First-principles data

Compound	Symmetry	Case	Theory	Cell volume per atom [Å³/atom]	experiment
Sc2SeO	R-3m	-	HISS	15.1	-
ordered In0.6Al0.4P	No. 44	-	DFT (r2SCAN)	23.5	-
LaCoO3 (lanthanum cobalt oxide)	No. 74	-	hybrid DFT (HSE06)	10.9	LaCoO3 (Pm-3m): volume = 11.15 Å³/atom (diffraction)
V3P (vanadium phosphide)	No. 223	-	TM	12.2	-
CsMgAgS2 (cesium magnesium silver sulfide)	No. 67	ε_biax = -3% in the (010) plane	DFT (r2SCAN)	26.6	-
HfNbCr4	F-43m	-	MS-B86bl	14.0	-
AuZn4 intermetallic	No. 139	-	DFT-PBEsol	14.8	-
La2NiRhGe6 (lanthanum nickel rhodium germanide)	No. 38	-	hybrid DFT (HSE06)	19.2	-
La2NiZn intermetallic	No. 38	ε_biax = +3% in the (001) plane	DFT (r2SCAN)	26.1	-
PtNi2Co3 intermetallic	No. 123	-	DFT-PBEsol	11.4	-
Mo3N	P6322	-	DFT (r2SCAN)	13.1	-
Ag2ZnTiS4 (silver zinc titanium sulfide)	No. 82	-	r2SCAN+SOC	21.8	-